Simulation summary

Ruddlesden-Popper Sr$_{2}$TiO$_{4}$ (100) surface (I4/mmm), slab thickness = 9.7 Å by HSE -> calculated bandgap energy 3.3 eV [experiment: bulk Sr2TiO4 (I4/mmm): band gap = 3.52 eV (powder, 295 K, diffuse reflectance)]